Calculated properties

r2SCAN gives ZnOs$_{3}$Lu$_{2}$ [P6$_{3}$/mmc] a magnetic moment of 0.00 μB per atom.
In experiments on ZrPbO3 (Pbam), the refractive index is 2.16 (at 589 nm, least principal value). an independent-particle absorption spectrum (r2SCAN+rVV10, shifted to HSE06's gap) predicts that rhombohedral ZrPbO$_{3}$ [R3c] (gap: HSE06, wavelength: 589, thickness: 500) has a theoretical height of the onset of absorption above the band gap of 0.00 eV, a spread of the onset of absorption between polarisations of 0.00 eV, an absorption coefficient at 589 nm of 0.00 per μm, a limiting solar efficiency of a film 500 nm thick of 0.0 %, a refractive index at 589 nm of 2.40 and a birefringence at 589 nm of 0.035.
PBE predicts that CrLiS$_{2}$ [R$\bar{3}$m] has a formation energy of -1.00 eV per atom.
r2SCAN gives LuFeC2 [Amm2] a largest atomic moment of 1.69 μB, a magnetisation of 0.43 T, a size of the spin polarisation at Fermi level of 54 % and a lead of parallel spins over the best other order of 4 meV per magnetic atom.
r2SCAN gives ZrTaNi2Be2 [P-62m] a shear modulus of 55 GPa and a Young's modulus of 148 GPa.
When MnO2 (phase not stated) is measured, the formation enthalpy is -520 kJ/mol (298 K). PBE predicts that γ-MnO2 [C2/m] has a formation energy of -1.68 eV per atom.
HSE06 gives HgRbCs$_{2}$F$_{5}$ [Pmm2] a theoretical least direct gap of 4.95 eV.
r2SCAN gives Al$_{8}$Fe$_{4}$Eu [I4/mmm] a formation energy of -0.32 eV per atom.
PBE gives GeSb$_{2}$O$_{6}$ [P312] a magnetic moment of 0.00 μB per atom.
r2SCAN+U gives CrBe$_{2}$F$_{6}$ [I4/m] a formation energy of -3.18 eV per atom.
When AlN (4H, P63mc) is measured, the band gap is 5.9 eV (film, 298 K, approximate value, epitaxial layer on 4H-SiC, reflectance spectra). HSE06 predicts that 4H-AlN has a theoretical band gap of 5.31 eV.
PBE gives CuKO [I4/mmm] a theoretical least direct gap of 1.31 eV.
r2SCAN predicts that NiMgSe$_{2}$ [P$\bar{3}$m1] has a density of 5.39 g/cm³, an energy above competing phases of 68 meV/atom and a cohesive energy of 3.69 eV/atom.
HSE06 predicts that In$_{2}$SeS [R3m] has a theoretical band gap of 1.48 eV.
r2SCAN+D4 predicts that Sb$_{2}$TeSe$_{2}$ [R3m] has a formation energy of -0.23 eV per atom.
r2SCAN gives Tl2SnF6 [P-3m1] a density of 7.02 g/cm³, an energy above competing phases of -56 meV/atom and a cohesive energy of 3.88 eV/atom.
r2SCAN+rVV10 fit to orders gives CrMnOF$_{5}$ [P1] (transition: Néel) a Curie-Weiss temperature by the fit to orders of 464 K, a magnon bandwidth by the fit to orders of 242 meV and a magnon speed by the fit to orders of 3.6 km/s.
r2SCAN+rVV10 gives Cu$_{3}$RuTi$_{6}$ [P4/mmm] a density of 6.49 g/cm³, an energy above competing phases of 52 meV/atom, a cohesive energy of 5.07 eV/atom and a states at Fermi level of 0.95 per eV per atom.
When TlI (Cmcm) is measured, the band gap is 2.79 eV. HSE06 predicts that TlI [P6$_{3}$/mmc] has a theoretical band gap of 3.43 eV.
r2SCAN predicts that YMgOs4B4 [F222] (no spin) has a volume of 14.2 Å³ per atom.
r2SCAN+U gives K$_{2}$FeSO$_{4}$F$_{2}$ [P$\bar{1}$] a formation energy of -2.21 eV per atom.
As measured, SnK2Br6 (phase not stated) has a density of 3.783 g/cm³. PBEsol gives SnK$_{2}$Br$_{6}$ [Pc] a density of 3.43 g/cm³.
r2SCAN+rVV10 predicts that LiH$_{2}$PO$_{4}$·H$_{2}$O [P1] has a volume of 8.8 Å³ per atom.
Experimentally, AlCaSi (P-6m2) has a band gap of 0 eV (a metal, no gap). r2SCAN predicts that AlCaSi [P2$_{1}$/c] has a theoretical band gap of 0.00 eV.
r2SCAN+U gives NbScFeO$_{6}$ [P1] a volume of 12.3 Å³ per atom.
r2SCAN gives Ni$_{4}$KTe$_{2}$Se [P4/mmm] a density of 6.29 g/cm³, a cohesive energy of 3.62 eV/atom and a states at Fermi level of 0.898 per eV per atom.
r2SCANh predicts that GaAl3P4 [P63mc] has a volume of 20.4 Å³ per atom.
PET-OMATPES, in a cluster expansion on structures that the potential relaxed and DFT didn't gives Rh$_{4}$Mn$_{3}$Sb$_{3}$ [P$\bar{3}$m1] (pair: Mn Sb) a share of antisites at 1000 K by a learned potential's cluster expansion of 0.0 % and an ordering energy by a learned potential's cluster expansion of 166 meV per atom.
r2SCAN predicts that ReF$_{4}$ [I4/m] has a largest atomic moment of 1.26 μB, a magnetisation of 0.00 T and a lead of parallel spins over the best other order of -114 meV per magnetic atom.
HSE06 predicts that CuLuPbSe$_{3}$ [Cmcm] has a theoretical least direct gap of 2.13 eV.
r2SCAN linear response gives Fe$_{2}$Ca$_{3}$O$_{4}$Br$_{2}$ [I4/mmm] a magnon bandwidth by linear response of 364 meV and a Curie-Weiss temperature by linear response of 1235 K.
HSE06 gives K4Ca2Sb2Te [I4/mmm] a theoretical least direct gap of 2.33 eV.